Al3WTi2 [P-3m1, trigonal] by DFT-r2SCAN -> ρ_ph(300 K) in the ab plane 45.91 micro-ohm cm, phonon contribution to the c-axis resistivity at 300 K 13.27 micro-ohm cm, electron-phonon coupling constant λ 0.244, mean free path l_e of conduction electrons at 300 K 9.785 nm
RhCaSi [P4/nmm, tetragonal] by DFT-r2SCAN -> ρ_ph(300 K) in the ab plane 18.00 micro-ohm cm, phonon contribution to the c-axis resistivity at 300 K 21.42 micro-ohm cm, electron-phonon coupling constant λ 0.247, mean free path l_e of conduction electrons at 300 K 9.544 nm
CuIr [P4mm, tetragonal] by DFT-r2SCAN -> ρ_ph(300 K) in the ab plane 15.65 micro-ohm cm, phonon contribution to the c-axis resistivity at 300 K 26.66 micro-ohm cm, electron-phonon coupling constant λ 0.361, mean free path l_e of conduction electrons at 300 K 5.654 nm
TaNiGa [P-62m] by DFT-PBEsol (remark: doubtful) -> ρ_ph(300 K) in the ab plane 322.3 micro-ohm cm, phonon contribution to the c-axis resistivity at 300 K 158.8 micro-ohm cm, electron-phonon coupling constant λ 0.702, mean free path l_e of conduction electrons at 300 K 2.360 nm
Sc3C [R-3c] by DFT-r2SCAN (remark: doubtful) -> ρ_ph(300 K) in the ab plane 354.4 micro-ohm cm, phonon contribution to the c-axis resistivity at 300 K 262.0 micro-ohm cm, electron-phonon coupling constant λ 0.719, mean free path l_e of conduction electrons at 300 K 0.820 nm
Mo5W3 [P4/mmm] by DFT-PBEsol -> ρ_ph(300 K) in the ab plane 5.476 micro-ohm cm, phonon contribution to the c-axis resistivity at 300 K 6.383 micro-ohm cm, electron-phonon coupling constant λ 0.337, mean free path l_e of conduction electrons at 300 K 14.18 nm
Al3AuCu2Zr3 [P-62m, hexagonal] by DFT-r2SCAN (remark: doubtful) -> ρ_ph(300 K) in the ab plane 170.7 micro-ohm cm, phonon contribution to the c-axis resistivity at 300 K 82.52 micro-ohm cm, electron-phonon coupling constant λ 0.304, mean free path l_e of conduction electrons at 300 K 5.319 nm
ReV2 [P-3m1, trigonal] by DFT-r2SCAN -> ρ_ph(300 K) in the ab plane 6.624 micro-ohm cm, phonon contribution to the c-axis resistivity at 300 K 5.534 micro-ohm cm, electron-phonon coupling constant λ 0.202, mean free path l_e of conduction electrons at 300 K 14.74 nm
AlGaNAs [P3m1, trigonal] by DFT-r2SCAN (remark: doubtful) -> ρ_ph(300 K) in the ab plane 46.03 micro-ohm cm, phonon contribution to the c-axis resistivity at 300 K 61.89 micro-ohm cm, electron-phonon coupling constant λ 0.268, mean free path l_e of conduction electrons at 300 K 15.87 nm
CoB [I41/amd] by DFT-PBEsol -> ρ_ph(300 K) in the ab plane 37.63 micro-ohm cm, phonon contribution to the c-axis resistivity at 300 K 66.59 micro-ohm cm, electron-phonon coupling constant λ 0.383, mean free path l_e of conduction electrons at 300 K 2.887 nm [measured: CoB (Pnma): resistivity 76 μΩ cm (298 K)]
ordered Hf0.5Ti1.5P [I4mm, tetragonal] by DFT-r2SCAN -> ρ_ph(300 K) in the ab plane 15.94 micro-ohm cm, phonon contribution to the c-axis resistivity at 300 K 54.18 micro-ohm cm, electron-phonon coupling constant λ 0.247, mean free path l_e of conduction electrons at 300 K 8.073 nm
Hf2V3Ag [R-3m] by DFT-PBEsol (remark: doubtful) -> ρ_ph(300 K) in the ab plane 76.14 micro-ohm cm, phonon contribution to the c-axis resistivity at 300 K 97.55 micro-ohm cm, electron-phonon coupling constant λ 0.859, mean free path l_e of conduction electrons at 300 K 1.494 nm
Pd5AuAs [P4/mmm, tetragonal] by DFT-r2SCAN -> ρ_ph(300 K) in the ab plane 7.786 micro-ohm cm, phonon contribution to the c-axis resistivity at 300 K 10.42 micro-ohm cm, electron-phonon coupling constant λ 0.199, mean free path l_e of conduction electrons at 300 K 14.71 nm
ScYCTe [P-3m1, trigonal], lattice fixed to that of YScCSe by DFT-PBEsol -> ρ_ph(300 K) in the ab plane 23.32 micro-ohm cm, phonon contribution to the c-axis resistivity at 300 K 100.1 micro-ohm cm, electron-phonon coupling constant λ 0.213, mean free path l_e of conduction electrons at 300 K 10.94 nm
Hf2Ge [I4/mcm] by DFT-PBEsol -> ρ_ph(300 K) in the ab plane 34.05 micro-ohm cm, phonon contribution to the c-axis resistivity at 300 K 12.73 micro-ohm cm, mean free path l_e of conduction electrons at 300 K 9.051 nm [measured: resistivity 40 μΩ cm (polycrystal, 293 K, four-probe)]
LuNi2B2C [I4/mmm], +0.5% uniaxial strain along [001] by DFT-r2SCAN -> ρ_ph(300 K) in the ab plane 46.93 micro-ohm cm, phonon contribution to the c-axis resistivity at 300 K 47.08 micro-ohm cm, electron-phonon coupling constant λ 1.336, mean free path l_e of conduction electrons at 300 K 2.710 nm [measured: unstrained LuNi2B2C (I4/mmm): resistivity 46.8 μΩ cm (single crystal, in the basal plane, 295 K, in-plane resistivity), resistivity 36 μΩ cm (single crystal, 300 K, dc transport), electron–phonon coupling constant 1.14 (single crystal, by McMillan's formula, from Tc and the Debye temperature)]
Pd2Ge [P4/nmm, tetragonal] by DFT-PBEsol -> ρ_ph(300 K) in the ab plane 27.68 micro-ohm cm, phonon contribution to the c-axis resistivity at 300 K 43.85 micro-ohm cm, electron-phonon coupling constant λ 0.289, mean free path l_e of conduction electrons at 300 K 12.50 nm
MoHfTa2P4 [P3m1, trigonal], lattice fixed to that of Ta2NbMoP4 by DFT-r2SCAN -> ρ_ph(300 K) in the ab plane 35.35 micro-ohm cm, phonon contribution to the c-axis resistivity at 300 K 90.09 micro-ohm cm, electron-phonon coupling constant λ 0.196, mean free path l_e of conduction electrons at 300 K 9.407 nm
AlYGe [P-6m2, hexagonal] by DFT-r2SCAN -> ρ_ph(300 K) in the ab plane 38.06 micro-ohm cm, phonon contribution to the c-axis resistivity at 300 K 42.74 micro-ohm cm, electron-phonon coupling constant λ 0.184, mean free path l_e of conduction electrons at 300 K 14.58 nm
ordered Mo0.5W0.5O2 [P-42_1m, tetragonal] by DFT-PBEsol (remark: doubtful) -> ρ_ph(300 K) in the ab plane 36.66 micro-ohm cm, phonon contribution to the c-axis resistivity at 300 K 103.6 micro-ohm cm, electron-phonon coupling constant λ 0.234, mean free path l_e of conduction electrons at 300 K 8.562 nm
AlZnPt2 [P4/mmm, tetragonal] by DFT-r2SCAN -> ρ_ph(300 K) in the ab plane 6.705 micro-ohm cm, phonon contribution to the c-axis resistivity at 300 K 4.255 micro-ohm cm, electron-phonon coupling constant λ 0.332, mean free path l_e of conduction electrons at 300 K 27.02 nm
YB2C2 [P4/mbm, tetragonal], lattice fixed to that of LaB2C2 by DFT-r2SCAN -> ρ_ph(300 K) in the ab plane 31.57 micro-ohm cm, phonon contribution to the c-axis resistivity at 300 K 40.70 micro-ohm cm, electron-phonon coupling constant λ 0.833, mean free path l_e of conduction electrons at 300 K 4.915 nm [measured: unstrained YB2C2 (P4/mbm): electron–phonon coupling constant 0.4 (polycrystal, by McMillan's formula, McMillan formula with Tc = 1.0 K)]
In2AuNi2 [P3m1, trigonal] by DFT-r2SCAN -> ρ_ph(300 K) in the ab plane 8.302 micro-ohm cm, phonon contribution to the c-axis resistivity at 300 K 20.72 micro-ohm cm, electron-phonon coupling constant λ 0.303, mean free path l_e of conduction electrons at 300 K 10.54 nm
OsLaGe3 [I4mm, tetragonal] by DFT-r2SCAN -> ρ_ph(300 K) in the ab plane 41.64 micro-ohm cm, phonon contribution to the c-axis resistivity at 300 K 23.39 micro-ohm cm, electron-phonon coupling constant λ 0.393, mean free path l_e of conduction electrons at 300 K 6.529 nm